Calculated properties

- Rb2TiNbSe4 (No. 156): r²SCAN+rVV10 shear modulus μ 36 GPa, E-modulus 88 GPa
- BaAg4O3 (P1): r2SCAN net spin moment 0.0 μB per atom
- K3Mn5Al2O14 (No. 8): r²SCAN+rVV10 formation energy per atom -2.4 eV/atom
- YMgPTe (No. 62): r²SCAN+rVV10 shear modulus μ 38 GPa, E-modulus 95 GPa
- Mg2Pd2H (221) surface (No. 64): r2SCAN specific surface energy 1.1 J/m²
- VMn3Pd2 (No. 65): r2SCAN bulk elastic modulus 129 GPa
- DyNiPtO4 (No. 15): r²SCAN+U formation energy per atom -2.0 eV/atom
- GdY3COCl4 (P3m1): r2SCAN highest magnetic moment on any atom 6.90 μB, saturation magnetisation μ_0M_s 0.00 T, energy change from FM to the most stable non-FM ordering -23 meV per magnetic atom
- FeSnN2 (No. 33): r2SCAN bulk elastic modulus 144 GPa
- La2BiNiO6 (No. 2): r²SCAN+U+rVV10 net spin moment 0.0 μB per atom
- CrNb12O8 (P4/mmm): r2SCAN (remark: the magnetic order is undecided) highest magnetic moment on any atom 0.55 μB, saturation magnetisation μ_0M_s 0.02 T, Fermi-level spin polarization magnitude 2 %, energy change from FM to the most stable non-FM ordering -0.7 meV per magnetic atom
- TaMoO4 (No. 2): r2SCAN formation energy per atom -2.6 eV/atom
- KYO2 (10-14) surface (No. 166): r²SCAN+rVV10 specific surface energy 0.8 J/m²
- antifluorite Li2S: r2SCAN bulk elastic modulus 42 GPa; vs measured: bulk modulus = 41 GPa
- CaMgCu4 (No. 216): revTPSS atomic volume 15 Å3/atom
- Fe4Co4Si3 (No. 119): r2SCAN shear modulus μ 109 GPa, E-modulus 281 GPa